At the SevenNet-0 (machine-learned potential) level, Al2GaF9 (space group P-3m1) shows a G_VRH of 62.91 GPa, a Young's modulus (Voigt–Reuss–Hill average) of 159.5 GPa, a maximum phonon frequency at Γ (simulation cell) of 714.5 1/cm, a ν_VRH of 0.267, a polycrystalline longitudinal elastic wave velocity vl of 7.847 km/s and a polycrystalline transverse sound velocity of 4.422 km/s.
According to PET-OMat-S (machine-learned potential), Fe2CoPd (space group Pmma) has a G_VRH of 53.62 GPa, a Young's modulus (Voigt–Reuss–Hill average) of 145.3 GPa, a maximum phonon frequency at Γ (simulation cell) of 298.5 1/cm, a ν_VRH of 0.355, a polycrystalline longitudinal elastic wave velocity vl of 5.131 km/s and a polycrystalline transverse sound velocity of 2.436 km/s.
According to MACE-MPA-0 (machine-learned potential), GeCO4 (space group P1) has a G_VRH of 26.52 GPa, a Young's modulus (Voigt–Reuss–Hill average) of 67.35 GPa and a maximum phonon frequency at Γ (simulation cell) of 1022 1/cm.
At the SevenNet-l3i5 (machine-learned potential) level, MoWPt4NiSi5 (space group Pm) shows a G_VRH of 46.78 GPa, a Young's modulus (Voigt–Reuss–Hill average) of 129.7 GPa, a maximum phonon frequency at Γ (simulation cell) of 394.7 1/cm, a mixing enthalpy with respect to Pm Mo2Pt4NiSi5 and Pm W2Pt4NiSi5 of -6.976 meV/atom, a ν_VRH of 0.386 and a polycrystalline longitudinal elastic wave velocity vl of 4.628 km/s.
At the PBEsol level, Ru2GeSi (space group P2_1) shows a G_VRH of 98.75 GPa and a Young's modulus (Voigt–Reuss–Hill average) of 256.4 GPa.
According to PBEsol, diamond cubic Si (space group Fd-3m) has a G_VRH of 61.62 GPa, a Young's modulus (Voigt–Reuss–Hill average) of 151.6 GPa, a C11 of 156.4 GPa, a C12 of 62.44 GPa, a C44 of 73.85 GPa and a ν_VRH of 0.231. Experiment gives it a shear modulus of 67 GPa (polycrystal, 298 K), a Young's modulus of 161 GPa (polycrystal, polysilicon), a C11 of 165.64 GPa (single crystal, 298 K, pure, ultrasonic), a C12 of 63.9 GPa (diamond, single crystal, pure), a C44 of 80 GPa (cubic, single crystal, 298 K, adiabatic) and a Poisson's ratio of 0.23 (polycrystal).
According to PET-OMAD-S (machine-learned potential), MoSiO4 (space group Cmmm) has a G_VRH of 158.8 GPa and a Young's modulus (Voigt–Reuss–Hill average) of 399.8 GPa.
According to SevenNet-l3i5 (machine-learned potential), Se (space group Pm-3m) has a G_VRH of 10.00 GPa, a Young's modulus (Voigt–Reuss–Hill average) of 28.74 GPa, a C11 of 99.01 GPa, a C12 of 66.04 GPa and a C44 of 7.07 GPa. When Se (amorphous) is measured, the Young's modulus is 10 GPa. When Se (gray, P3121) is measured, the shear modulus is 6.46 GPa.
At the PET-OMat-S (machine-learned potential) level, MoCoSi (space group F-43m) shows a G_VRH of 66.28 GPa, a Young's modulus (Voigt–Reuss–Hill average) of 176.8 GPa, a C11 of 268.3 GPa, a C12 of 131.3 GPa and a C44 of 64.82 GPa.
According to PET-MAD-S 1.6+D3(BJ) (machine-learned potential), Ge2Hf3SiN8 (space group Pm) has a G_VRH of 33.45 GPa, a Young's modulus (Voigt–Reuss–Hill average) of 93.67 GPa, a maximum phonon frequency at Γ (simulation cell) of 977.3 1/cm, a ν_VRH of 0.400, a polycrystalline longitudinal elastic wave velocity vl of 5.359 km/s and a polycrystalline transverse sound velocity of 2.188 km/s.
According to PET-OMat-S (machine-learned potential), Ti8Mn4BeOs3 (space group Pm-3m) has a G_VRH of 75.51 GPa, a Young's modulus (Voigt–Reuss–Hill average) of 198.8 GPa, a maximum phonon frequency at Γ (simulation cell) of 432.2 1/cm, a mixing enthalpy with respect to Fm-3m Ti2MnOs and Fm-3m Ti2MnBe of 10.26 meV/atom, a ν_VRH of 0.316 and a polycrystalline longitudinal elastic wave velocity vl of 5.641 km/s.
According to PET-OMat-S (machine-learned potential), HfTiGe2Si2 (space group C2) has a G_VRH of 84.38 GPa and a Young's modulus (Voigt–Reuss–Hill average) of 205.5 GPa.
At the SevenNet-0 (machine-learned potential) level, Al2TaNbO8 (space group Immm) shows a G_VRH of 102.9 GPa, a Young's modulus (Voigt–Reuss–Hill average) of 264.7 GPa, a maximum phonon frequency at Γ (simulation cell) of 789.1 1/cm, a mixing enthalpy with respect to Cmmm AlNbO4 and Cmmm AlTaO4 of -0.679 meV/atom, a ν_VRH of 0.286 and a polycrystalline longitudinal elastic wave velocity vl of 7.604 km/s.
At the PET-OMat-S (machine-learned potential) level, PbSi2Ge3 (space group P3m1) shows a G_VRH of 28.60 GPa, a Young's modulus (Voigt–Reuss–Hill average) of 72.57 GPa, a C11 of 91.16 GPa, a C12 of 28.42 GPa, a C13 of 33.74 GPa and a C33 of 97.55 GPa.
At the PBE level, Ta2O5 (space group Pbam) shows a G_VRH of 23.74 GPa and a Young's modulus (Voigt–Reuss–Hill average) of 51.02 GPa. Experiment gives Ta2O5 (phase not stated) a shear modulus of 58 GPa (effective C44 of textured sputtered film, surface acoustic waves) and a Young's modulus of 133 GPa (film, dual ion beam sputtered).
According to SevenNet-l3i5 (machine-learned potential), PbSbAsO6 (space group P312) has a G_VRH of 44.89 GPa, a Young's modulus (Voigt–Reuss–Hill average) of 117.0 GPa, a maximum phonon frequency at Γ (simulation cell) of 656.0 1/cm, a mixing enthalpy with respect to P-31m PbAs2O6 and P-31m PbSb2O6 of 12.78 meV/atom, a ν_VRH of 0.303 and a polycrystalline longitudinal elastic wave velocity vl of 4.960 km/s.
According to PET-MAD-S 1.6 (machine-learned potential), Cd2HgF6 (space group Immm) has a G_VRH of 30.99 GPa, a Young's modulus (Voigt–Reuss–Hill average) of 84.91 GPa, a ν_VRH of 0.370, a polycrystalline longitudinal elastic wave velocity vl of 4.496 km/s, a polycrystalline transverse sound velocity of 2.043 km/s and a Debye temperature (elastic) of 288.7 K.
At the PBE+D3(BJ) level, 3R-MoSeS (space group R3m) shows a G_VRH of 44.94 GPa, a Young's modulus (Voigt–Reuss–Hill average) of 108.0 GPa, a C11 of 210.4 GPa, a C12 of 49.22 GPa, a C13 of 17.25 GPa and a C33 of 60.78 GPa.
According to SevenNet-l3i5 (machine-learned potential), Nb3AsP2 (space group C2) has a G_VRH of 94.17 GPa, a Young's modulus (Voigt–Reuss–Hill average) of 240.8 GPa and a ν_VRH of 0.278.
At the r2SCAN level, matlockite-type CaFCl shows a G_VRH of 28.77 GPa, a Young's modulus (Voigt–Reuss–Hill average) of 73.67 GPa, a C11 of 110.8 GPa, a C12 of 35.01 GPa, a C13 of 44.09 GPa and a C33 of 57.86 GPa.
At the SevenNet-0 (machine-learned potential) level, NiPt5GeSi5 (space group Pm) shows a G_VRH of 17.02 GPa, a Young's modulus (Voigt–Reuss–Hill average) of 48.81 GPa and a maximum phonon frequency at Γ (simulation cell) of 370.1 1/cm.
At the GFN1-xTB (tight binding) level, In10AlGaN12 (space group I-42m) shows a G_VRH of 32.57 GPa, a Young's modulus (Voigt–Reuss–Hill average) of 86.01 GPa, a maximum phonon frequency at Γ (simulation cell) of 461.8 1/cm, a mixing enthalpy with respect to P-4m2 In5AlN6 and P-4m2 In5GaN6 of -2.181 meV/atom, a ν_VRH of 0.320 and a HV (empirical estimate) of 4.918 GPa.
At the PET-OMat-S (machine-learned potential) level, Zn4CdSSe2Te2 (space group Cm) shows a G_VRH of 22.68 GPa, a Young's modulus (Voigt–Reuss–Hill average) of 58.89 GPa, a maximum phonon frequency at Γ (simulation cell) of 273.7 1/cm, a mixing enthalpy with respect to Cm Zn5SSe2Te2 and Cm Cd5SSe2Te2 of 3.150 meV/atom, a ν_VRH of 0.298 and a polycrystalline longitudinal elastic wave velocity vl of 3.909 km/s.
At the PET-MAD-S 1.6 (machine-learned potential) level, Sc2In2Al3GaN8 (space group C2/m) shows a G_VRH of 141.3 GPa, a Young's modulus (Voigt–Reuss–Hill average) of 351.9 GPa, a maximum phonon frequency at Γ (simulation cell) of 694.7 1/cm, a mixing enthalpy with respect to Imma ScInAl2N4 and Imma ScInGa2N4 of 3.503 meV/atom, a ν_VRH of 0.245 and a polycrystalline longitudinal elastic wave velocity vl of 8.398 km/s.
At the PET-OMAD-S (machine-learned potential) level, CuAgIn2Se4 (space group I-4) shows a G_VRH of 15.63 GPa, a Young's modulus (Voigt–Reuss–Hill average) of 42.90 GPa, a mixing enthalpy with respect to I-42d CuInSe2 and I-42d AgInSe2 of 3.857 meV/atom, a ν_VRH of 0.372, a polycrystalline longitudinal elastic wave velocity vl of 3.639 km/s and a polycrystalline transverse sound velocity of 1.641 km/s.
At the MEAM (force field) level, MnFeNi2 (space group Pmmm) shows a G_VRH of 69.28 GPa, a Young's modulus (Voigt–Reuss–Hill average) of 183.4 GPa, a ν_VRH of 0.324, a polycrystalline longitudinal elastic wave velocity vl of 5.706 km/s, a polycrystalline transverse sound velocity of 2.913 km/s and a Debye temperature (elastic) of 429.2 K.
According to Stillinger-Weber (force field), Cd8Zn4Se5S3Te4 (space group P1) has a G_VRH of 29.07 GPa, a Young's modulus (Voigt–Reuss–Hill average) of 74.60 GPa, a maximum phonon frequency at Γ (simulation cell) of 401.3 1/cm and a mixing enthalpy with respect to Cm Cd2ZnSe2Te and Cm Cd2ZnS2Te of 0.844 meV/atom.
According to PBE, Y4P3N (space group Pm-3m) has a G_VRH of 66.71 GPa, a Young's modulus (Voigt–Reuss–Hill average) of 161.7 GPa, a maximum phonon frequency at Γ (simulation cell) of 316.4 1/cm, a ν_VRH of 0.212, a polycrystalline longitudinal elastic wave velocity vl of 6.307 km/s and a polycrystalline transverse sound velocity of 3.815 km/s.
At the r2SCAN level, Ge-I shows a G_VRH of 55.12 GPa, a Young's modulus (Voigt–Reuss–Hill average) of 132.2 GPa, a C11 of 127.8 GPa, a C12 of 46.13 GPa, a C44 of 67.36 GPa and a ν_VRH of 0.200. Measurements on it find a shear modulus of 54.6 GPa, a Young's modulus of 128 GPa, a C11 of 129.2 GPa (single crystal, 273 K, high purity), a C12 of 48.26 GPa (diamond, single crystal, 298 K, adiabatic), a C44 of 67 GPa (single crystal, 293 K, ultrasonic) and a Poisson's ratio of 0.27 (298 K).
According to MACE-MPA-0 (machine-learned potential), Na4RuIrO6 (space group C2) has a G_VRH of 45.04 GPa, a Young's modulus (Voigt–Reuss–Hill average) of 115.4 GPa, a maximum phonon frequency at Γ (simulation cell) of 473.8 1/cm, a mixing enthalpy with respect to C2/m Na2IrO3 and C2/m Na2RuO3 of -5.507 meV/atom, a ν_VRH of 0.281 and a polycrystalline longitudinal elastic wave velocity vl of 5.122 km/s.
At the PET-OMat-S (machine-learned potential) level, L12 LaSn3 (space group Pm-3m) shows a G_VRH of 30.39 GPa, a Young's modulus (Voigt–Reuss–Hill average) of 76.54 GPa, a C11 of 87.62 GPa, a C12 of 35.75 GPa, a C44 of 33.77 GPa and a ν_VRH of 0.260. In the lab, LaSn3 (Pm-3m) shows a Young's modulus of 64 GPa (nanoindentation), a C11 of 70.5 GPa (295 K, inelastic neutron scattering), a C12 of 42 GPa (295 K, inelastic neutron scattering) and a C44 of 33.5 GPa (295 K, inelastic neutron scattering).
According to MACE-MPA-0 (machine-learned potential), SrTiNi2Sb2 (space group R3m) has a G_VRH of 36.77 GPa, a Young's modulus (Voigt–Reuss–Hill average) of 93.55 GPa, a C11 of 134.7 GPa, a C12 of 53.31 GPa, a C13 of 41.05 GPa and a C33 of 90.86 GPa.